First-principles data

crystal, space group, case, method, remark, result, measured
Ti₃N, P6₃22, -, DFT-PBEsol, doubtful, 300 K lattice-scattering resistivity in the basal plane 115.8 μΩ-cm; phonon contribution to the c-axis resistivity at room temperature 41.20 μΩ-cm; λ_ep 0.217; electronic mean free path at room temperature 4.841 nm, -
InSiO₃, P3̄1m, -, MACE-MPA-0 (machine-learned potential), -, formation energy from the elements -2.04 eV atom⁻¹, -
Mg₃SSe₂, Immm, -, DFT-PBEsol, -, theoretical density 3.784 g cm⁻³; average nearest-neighbor distance 2.646 Å; lattice parameter a 3.784 Å; lattice constant b 5.362 Å; lattice parameter c 11.37 Å; average distance from the Mg site to its 6 nearest neighbors 2.680 Å, -
BaZnO₂, Cmcm, -, hybrid DFT (HSE06), -, volume 15.5 Å³ per atom, BaZnO2 (P3121): volume 17.00 Å³/atom (diffraction)
WMoNi2, Pm, -, MACE-MPA-0 (machine-learned potential), -, bulk modulus K 243 GPa, -
RbZn4P2As, P4/mmm, -, DFT (LDA), doubtful: the gap is so narrow that the bands may be crossed or inverted, calculated minimum vertical band gap 0.017 eV, -
V2Sn3S7Se3, P3m1, -, rVV10, -, theoretical density 4.521 g cm⁻³; average nearest-neighbor distance 2.560 Å; lattice parameter a 3.640 Å; lattice parameter c 29.42 Å; average distance from the V site to its 6 nearest neighbors 2.518 Å, -
ordered Al₀.₅In₀.₂₅Ga₀.₂₅, P4/mmm, -, rVV10, -, volume 20.4 Å³ per atom, -
Sr₃Sc₄O₉, R3̄, -, DFT-PBEsol, -, m_h* (harmonic average over directions) 1.137 m0; VRH shear modulus G 66.37 GPa; isotropic Young's modulus in the Voigt–Reuss–Hill (VRH) scheme 171.5 GPa; elastic modulus C11 243.4 GPa; elastic modulus C12 101.5 GPa, -
Mg7Zn, Fm-3m, -, r2SCAN+D3(BJ)+SOC, -, calculated bandgap 0.00 eV, -
VTiSiC₃, P3m1, shear strain of +3.6% between the [112̄0] and [11̄00] directions, HISS, -, calculated bandgap 0.00 eV, -
TiSi₃Ge₄, Pm, -, hybrid DFT (HSE06), -, volume 20.3 Å³ per atom, -